crystal; symmetry; system; functional; remark; result; measured
post-perovskite MgGeO3; Cmcm; Hf substituting for Mg, 1 in 6; B1WC; -; "calculated largest gap near E_F 2.856 eV; calculated energy gap between occupied and unoccupied states 2.856 eV"; undoped MgGeO3 (Pbca): optical gap 5.68 eV (polycrystal, 295 K, diffuse reflectance)
Rb₂CrF₅; P4/mmm; oxygen dopant on a fluorine site (2-fold site), 1 out of 20; HSEsol; doubtful; calculated largest gap near E_F 2.720 eV; -
Mg₃ZnO₄; Imm2; neutral magnesium antisite on the zinc site, 32 atoms per supercell; rSCAN; -; "calculated largest gap near E_F 3.253 eV; calculated energy gap between occupied and unoccupied states 3.253 eV"; -
Na₂SnBr₄; Cmmm; neutral interstitial tin, 28 atoms per supercell; DFT-HSE06; -; "calculated largest gap near E_F 1.865 eV; calculated energy gap between occupied and unoccupied states 1.131 eV"; -
FrAsTeO₆; P312; -; DFT-HSE06; -; "calculated largest gap near E_F 4.584 eV; calculated energy gap between occupied and unoccupied states 4.584 eV"; -
InGaP₂; R3m; neutral indium antisite on the gallium site (site 2 of 4), 48 atoms per supercell; r2SCAN+rVV10; -; "calculated largest gap near E_F 1.136 eV; calculated energy gap between occupied and unoccupied states 1.136 eV"; undoped InGaP2 (alloy, F-43m): band gap 1.9 eV (295 K)
Ruddlesden-Popper dibarium stannate; I4/mmm; lead dopant on a tin site, 1 out of 5; DFT-r2SCAN; -; "calculated largest gap near E_F 2.792 eV; calculated energy gap between occupied and unoccupied states 2.792 eV"; -
HgZn₃Te₄; Pm; neutral missing tellurium atom (site 4 of 4), 32 atoms per supercell; revPBE0; -; "calculated largest gap near E_F 2.391 eV; calculated energy gap between occupied and unoccupied states 2.391 eV"; -
SrSnO₃ (strontium tin oxide); Imma; iridium dopant on a strontium site, 1 out of 8; DD-PBE0; -; "calculated largest gap near E_F 2.373 eV; calculated energy gap between occupied and unoccupied states 2.373 eV; total magnetic moment per cell 3 μB"; undoped SrSnO3 (Pnma): band gap 4.1 eV
pyrite-type magnesium dioxide; -; -; rSCAN; -; "calculated largest gap near E_F 4.608 eV; calculated energy gap between occupied and unoccupied states 4.608 eV"; MgO2 (Pa-3): optical gap 4.41 eV (nanostructure, UV-Vis absorption)
K₃InP₂; Ibam; gallium dopant on an indium site, 25% Ga substitution; DFT-r2SCAN; -; "calculated largest gap near E_F 1.201 eV; calculated energy gap between occupied and unoccupied states 1.201 eV"; -
Ba5Bi2O2; P4/mmm; As substituting for Bi (12-fold site), 1 in 8; GW (G0W0 from r2SCAN); -; "calculated largest gap near E_F 0.816 eV; calculated energy gap between occupied and unoccupied states 0.816 eV"; -
CdHg₂Zn₂Te₅; P1; -; DFT-HSE06; -; "calculated largest gap near E_F 0.882 eV; calculated energy gap between occupied and unoccupied states 0.882 eV"; -
GaAl₃Sb₄; I4̄2m; bismuth dopant on an antimony site, 1 out of 20; DFT (LDA); -; "calculated largest gap near E_F 0.690 eV; calculated energy gap between occupied and unoccupied states 0.690 eV"; -
CsVS₂O₈; P3̄; -; HISS; doubtful; calculated largest gap near E_F 4.652 eV; -
Ti₅Pt₅Ge₂Si₃; Imm2; neutral missing titanium atom (site 1 of 3), 30 atoms per supercell; DFT-HSE06; -; "calculated largest gap near E_F 0.803 eV; calculated energy gap between occupied and unoccupied states 0.000 eV"; -
RbNaTa₂O₆; P4/mmm; potassium dopant on a rubidium site, 1 out of 4; DFT-HSE06; -; "calculated largest gap near E_F 3.535 eV; calculated energy gap between occupied and unoccupied states 3.535 eV"; -
CdZn3O4; I-42m; Ga substituting for Cd, 1 in 4; r2SCAN+SOC; -; "calculated largest gap near E_F 0.703 eV; calculated energy gap between occupied and unoccupied states 0.000 eV"; CdZn3O4 (alloy, P63mc): band gap 2.46 eV (film, near-band-edge luminescence)
MgV₂O₆ (magnesium metavanadate); C2/m; -; GW (G0W0 from r2SCAN); -; "calculated largest gap near E_F 4.886 eV; calculated energy gap between occupied and unoccupied states 4.886 eV"; -
La₂CoCrO₆; R3̄; neutral missing chromium atom, 40 atoms per supercell; DFT-HSE06; -; "calculated largest gap near E_F 1.424 eV; calculated energy gap between occupied and unoccupied states 1.424 eV; total magnetic moment per cell 6 μB; largest local spin magnetic moment μ_spin 1.840 μB"; -
Cu2TlAlSe4; I-42m; Mn substituting for Cu, 1 in 8; DFT-r2SCAN; doubtful: the moment doesn't fit the electron count, so bands are partly filled on this k-mesh; "calculated largest gap near E_F 0.430 eV; calculated energy gap between occupied and unoccupied states 0.000 eV"; -
γ-Ba₄Ta₂O₉; P6₃/m; -; DFT (LDA); -; "calculated largest gap near E_F 3.984 eV; calculated energy gap between occupied and unoccupied states 3.984 eV"; -
InAl7PAs7; Cm; neutral H interstitial, 32-atom cell; DFT-HSE06; -; "calculated largest gap near E_F 1.590 eV; calculated energy gap between occupied and unoccupied states 0.000 eV"; -
Pb₈S₅Se₃; Pmm2; neutral hydrogen in an interstitial position, 32 atoms per supercell; HLE17; -; "calculated largest gap near E_F 1.136 eV; calculated energy gap between occupied and unoccupied states 0.000 eV"; -